Crystal, Symmetry, Case, Functional, Remark, Magnetic moment per atom [μB per atom], measured
SrRuO3, I4/mcm, "+3% uniaxial strain along [110], other dimensions held", PW91, -, 0.39, "unstrained SrRuO3 (orthorhombic perovskite, Pnma): saturation moment per atom 0.32 μB (single crystal, magnetization)"
KFeSSe, Cc, "(001) biaxial strain, ε = +1.2%", DFT (PBEsol), not the ground state, 0.66, -
FeNbS2Se2, P-6m2, -, LDA (VWN), -, 0.26, -
Ba5V2SbO10, Cm, -, DFT (r2SCAN), -, 0.17, -
MnCo6Ni5, P3m1, -, DFT (r2SCAN), -, 1.51, -
NiMn, P4/mmm, with the lattice vectors of IrMn, LDA (VWN), -, 2.02, -
Mn4NiSb2, I4/mcm, -, DFT (PBE), -, 1.97, -
Heusler ZrCo2Sn, Fm-3m, -, LDA (VWN), doubtful: the smearing may have much effect on the result, 0.42, saturation moment per atom 0.453 μB (Heusler)
TiAg, Pm-3m, -, PW91, -, 0.51, -
YCrSeO6, P-31c, -, PBE+U, -, 0.33, -
CuMnV2Se7, C2, -, vdW-DF-C09, -, 0.39, -
CuFe2Co2Ni7, P-4m2, shear strain of +3.38% between the [110] and [001] directions, DFT (r2SCAN), -, 1.19, -
Fe2CoNi, Pmma, "(010) biaxial strain, ε = +1%", DFT (PBEsol), -, 1.78, -
Ti3VO8, Cmmm, "(001) biaxial strain, ε = +2.4%", DFT (PBE), -, 0.08, -
siderite (iron carbonate), R-3c, shear strain of +6.75% between the [1-100] and [0001] directions, DFT (PBEsol), -, 0.80, -
FePdNi, Imm2, -, DFT (PBEsol), -, 1.23, -
CoCu, C2/m, shear strain of +2.25% between the [001] and [010] directions, DFT (PBE), -, 0.79, -
TaZr2TiO8, C2/m, -, DFT (r2SCAN), -, 0.08, -
copper(II) chromate, -, nanosheet, DFT (PBEsol), doubtful, 0.04, -
manganese antimonide, Cmcm, -, DFT (PBE), -, 0.00, MnSb (P63/mmc): saturation moment per atom 1.75 μB
NiFe, P-6m2, shear strain of +1.5% between the [1-100] and [0001] directions, DFT (PBEsol), -, 1.54, "unstrained NiFe (alloy, Fm-3m): saturation moment per atom 1.64 μB (magnetic induction)"
TiNb3Co8, P-4m2, -, optB88-vdW, -, 0.00, -
VPtSe4, P-3m1, -, DFT-LDA, -, 0.20, -
CoNiCu, Imm2, "(100) biaxial strain, ε = +1.5%", DFT (PBE), -, 0.77, -